Calculated properties

Al$_{2}$AsP in No. 26 | PBE+D3(BJ) | computed lowest direct band-gap energy E$_{dir}$ 1.824 eV
4H-tin disulfide in No. 186 | PBE0@PBE | computed lowest direct band-gap energy E$_{dir}$ 2.914 eV; vs expt.: SnS2 (P-3m1): smallest direct gap = 2.88 eV (optical measurement)
Si2N2O in Cmc21 | HSE06 | computed lowest direct band-gap energy E$_{dir}$ 6.578 eV
In$_{2}$BPSb$_{2}$(11$\bar{2}$0) slab in No. 156, 4.2 Å thick | PBE | computed lowest direct band-gap energy E$_{dir}$ 1.274 eV
Cd$_{2}$SeTe(11$\bar{2}$0) slab in No. 156, 9.1 Å thick | HSE06@PBE | computed lowest direct band-gap energy E$_{dir}$ 2.095 eV
GaAlN$_{2}$(11$\bar{2}$0) slab in No. 156, 9.4 Å thick | rev-vdW-DF2 | computed lowest direct band-gap energy E$_{dir}$ 2.275 eV
ZrSnS4 in P2/m, sheet, 2 layers | rev-vdW-DF2 | computed lowest direct band-gap energy E$_{dir}$ 0.859 eV
GeSi$_{2}$N$_{4}$(010) slab in No. 11, 5.9 Å thick | PBE | computed lowest direct band-gap energy E$_{dir}$ 1.653 eV